C2H8BrN (C2/m), at the lattice parameters of C2H8IN by rVV10 => electron effective mass 0.90 m_e
Cd4In2AsPN8 (Pm) by DFT (r2SCAN) => electron effective mass 0.14 m_e
Cs2PbCl5Br (I4mm) by hybrid DFT (HSE06) => electron effective mass 0.57 m_e
beta-BeO, ε_[100] = -3%, uniaxial by DFT (PBEsol) => electron effective mass 0.59 m_e
C16H12O2 (P2_1/c) by HSE06+D3 (remark: doubtful) => electron effective mass 4.15 m_e
hafnium zirconium oxide Hf3Zr2O10 (R-3m) by DFT (PBEsol) => electron effective mass 0.90 m_e
lanthanum scandium indium oxide La2ScInO6 (P2_1/c), P = 3 GPa by DFT (r2SCAN) => electron effective mass 0.65 m_e
rubidium calcium magnesium antimonide Rb2CaMgSb2 (P-4m2), at the lattice parameters of Rb2CaMgBi2 by LDA (VWN) => electron effective mass 0.13 m_e
bismuth telluride Bi2Te3 (P-3m1) by DFT (LDA) => electron effective mass 0.10 m_e [measured: Bi2Te3 (tetradymite, R-3m): electron mass = 0.58 m_e (density-of-states)]
3R-MoS2 (R3m), applied [1-100]–[0001] shear of +4.5% by HSE06+D3 (remark: doubtful) => electron effective mass 0.60 m_e [measured: MoS2 (P63/mmc): electron mass = 0.85 m_e (approximate, electron-doped surface layer, density of order 1e13 cm-2, ARPES)]
Ag2CaGeS2Se2 (Fmm2) by DFT (r2SCAN) => electron effective mass 0.21 m_e
3R-MoSe2 (R3m) by HLE17 (remark: doubtful) => electron effective mass 0.76 m_e [measured: MoSe2 (1H monolayer, P63/mmc): electron mass = 0.8 m_e (monolayer, temperature dependence of Shubnikov-de Haas oscillation amplitude)]
Li8SnSiO8 (Amm2) by hybrid DFT (HSE06) => electron effective mass 0.65 m_e
MnZrO3 (R3c) by DFT (r2SCAN) (remark: doubtful) => electron effective mass 2.72 m_e
hafnium tin oxide HfSnO4 (P-4m2), P = 3 GPa by DFT (r2SCAN) => electron effective mass 0.32 m_e
SrPb2Hf3O9 (Cmmm) by DFT (r2SCAN) => electron effective mass 0.57 m_e
LiGeN (Pnma) by DFT (LDA) (remark: doubtful) => electron effective mass 1.51 m_e
C6H18AlCl3N2 (Pnma) by HSE06+D3 => electron effective mass 1.15 m_e
AuInGeS4 (I-4) by WC => electron effective mass 0.17 m_e
zinc titanium oxide ZnTiO3 (Pnma) by DFT (PBEsol) (remark: doubtful) => electron effective mass 0.90 m_e
magnesium thallium cadmium fluoride MgTl2CdF6 (P4/mmm), P = 6 GPa by DFT (LDA) => electron effective mass 0.45 m_e
C8H18N2O4 (C2/m), P = 2 GPa by optB86b-vdW (remark: doubtful) => electron effective mass 2.00 m_e
Mg2Pb3Se4Te (Imm2) by DFT (LDA) => electron effective mass 0.66 m_e
Ag2MgZrSeS3 (Pm) by DFT (PBEsol) => electron effective mass 0.50 m_e
TiNBr (R-3m), +1.5% (0001) biaxial strain, out-of-plane dimension fixed by r²SCAN+rVV10 => electron effective mass 1.33 m_e
C26H10N4Se4 (P-1) by HSE06+D3(BJ) (remark: doubtful) => electron effective mass 1.52 m_e
Si2CN4 (Aea2), ε_[010] = -1%, uniaxial by GFN1-xTB (tight binding) => electron effective mass 1.64 m_e
calcium titanium fluoride CaTiF6 (Fm-3m), +2% isotropic strain within the (001) plane by hybrid DFT (HSE06) (remark: doubtful) => electron effective mass 5.06 m_e
AuNCO (R-3) by OFR2 (remark: doubtful) => electron effective mass 1.40 m_e
Ga2S2Te (I4_1md), ε_[100] = +0.5%, uniaxial by DFT (r2SCAN) (remark: doubtful) => electron effective mass 0.43 m_e
Ag3NO3Se (R3c), ε_[1-100] = +1.5%, uniaxial by DFT (r2SCAN) => electron effective mass 0.47 m_e
Ge4SeTe3 (Pm) by DFT (r2SCAN) (remark: doubtful) => electron effective mass 0.17 m_e